Simulation summary

| crystal | space group | system | functional | remark | result | measured |
|---|---|---|---|---|---|---|
| cubic Ru₃Ir | Pm-3m | - | LDA | doubtful: it includes the strain energy of another functional's geometry | enthalpy of mixing ΔH_mix with respect to pure Fm-3m iridium and Fm-3m ruthenium -67.89 meV/atom | - |
| In2SeS | R3m | - | PBEsol+D3(BJ) | - | formation energy per atom -0.5 eV/atom | - |
| CuAu-ordered GaP₀.₅As₀.₅ | - | -1% isotropic strain within the (001) plane | GFN1-xTB (tight binding) | - | total energy per atom referenced to zero strain 1.561 meV/atom; mean in-plane stress (negative in compression) -1.058 GPa | - |
| zinc blende Si₀.₅Ge₀.₅ | - | -1% isotropic strain within the (001) plane | GFN1-xTB (tight binding) | - | volume per atom 23 Å3/atom | - |
| tetragonal InAl₂NAs₂ | I-4m2 | -1% isotropic strain within the (001) plane | r2SCAN | - | cell parameter a 3.785 Å; unit cell dimension c 15.88 Å; volumetric mass density 4.855 g/cm3; mean distance to the closest neighbouring atom 2.249 Å; minimum first-shell distance around In 2.552 Å; d_max from In to its first coordination shell 2.552 Å | - |
| gold (Au) | - | - | EAM (force field) | - | K0 146 GPa | bulk modulus 166 GPa (approximate) |
| copper (Cu) | - | - | EAM (force field) | - | arithmetic mean of the Voigt and Reuss shear moduli 47.96 GPa; Young's modulus (Voigt–Reuss–Hill average) 128.9 GPa; elastic constant C11 170.0 GPa; elastic constant C12 121.8 GPa; elastic constant C44 75.80 GPa; ν (Hill average) 0.344 | shear modulus 45.5 GPa (polycrystal, 293 K), Young's modulus 123.5 GPa (at room temperature), C11 176.2 GPa (single crystal, extrapolated to 0 K), C12 122 GPa (cubic, single crystal, 298 K, adiabatic), C44 75.6 GPa (fcc, single crystal, 298 K), Poisson's ratio 0.35 (annealed) |
| MoNbSi | P3m1 | - | r2SCAN | - | θD from elastic constants 341.5 K | - |
| LiBaF3 | Pm-3m | - | WC | - | volume per atom 13 Å3/atom | - |
| rhombohedral barium hexafluorosilicate (BaSiF₆) | R-3m | - | PET-OMAD-S (machine-learned potential) | - | volume per atom 13 Å3/atom | volume 13.08 Å³/atom (diffraction) |
| tetragonal TiRuPtSi₂ | I-4m2 | - | PBE+SOC | - | calculated bandgap energy 0.0 eV | - |
| cubic cesium potassium antimonide | - | - | GW (G₀W₀@PBE) | - | calculated bandgap energy 1.9 eV | band gap 1.0 eV |
| tetragonal GaAl₂P₂N | I-4m2 | - | PET-OMat-S+D3(BJ) (machine-learned potential) | - | arithmetic mean of the Voigt and Reuss shear moduli 61.27 GPa; Young's modulus (Voigt–Reuss–Hill average) 154.1 GPa; elastic constant C11 210.4 GPa; elastic constant C12 45.33 GPa; elastic constant C13 78.80 GPa; elastic constant C33 135.8 GPa | - |
| RbLuTe2 | R-3m | - | PBEsol | - | elastic constant C13 19.44 GPa; elastic constant C33 54.85 GPa; elastic constant C44 21.09 GPa; ν (Hill average) 0.247; longitudinal acoustic velocity (polycrystalline average) 3.024 km s⁻¹; vt (polycrystal) 1.752 km s⁻¹ | - |
| tetragonal ordered CuAl₀.₅In₀.₅Te₂ | I-4 | - | PBEsol | - | formation energy per atom -0.3 eV/atom | - |
| stishovite (silica) | P4₂/mnm | uniaxial [110] strain of +1% | BKS (force field) | - | volume per atom 8 Å3/atom | unstrained SiO2 (P42/mnm): volume 7.75 Å³/atom (diffraction) |